Computed values

Calculations on AuGa2 (Fm-3m) with AM05 yield a bulk modulus B of 88 GPa. With DFT-HSE06, we obtain for B2 RuZr (Pm3̄m) a volume of 17.1 A^3/atom. When RuZr (Pm-3m) is measured, the volume is 17.21 Å³/atom (diffraction). Calculations on Al₂Fe₃Si₄ (Cmcm) with DFT (LDA) yield an enthalpy of formation of -0.53 eV per atom. With DFT-r2SCAN, we obtain for wakefieldite-(Nd) (VNdO₄) a cell parameter a of 7.362 Å and a c lattice constant of 6.437 Å. In the lab, it shows a = 7.331, c = 6.436 Å (zircon, powder XRD Rietveld). Calculations on pyrochlore Hf₂La₂O₇ (Fd3̄m) with r2SCAN0 (remark: without LO-TO splitting) yield a highest optical phonon frequency at Γ of 777 cm⁻¹. Measurements on Hf2La2O7 (Fd-3m) find a highest zone-centre phonon of 755 cm⁻¹ (pyrochlore, powder, highest Raman-active mode, F2g, Raman spectroscopy). Calculations on USi₃ (Pm3̄m) with vdW-DF3-opt2 yield a μ_spin(U) of 0.00 μB. With B3LYP, we obtain for NaGe₃P₃ (Pmc2₁) (using the r²SCAN-relaxed structure) a computed minimum direct band gap of 2.55 eV. Calculations on Ti3GeC2 (P63/mmc) with revTPSS yield a C33 of 349 GPa, a C44 of 148 GPa and a C66 of 140 GPa.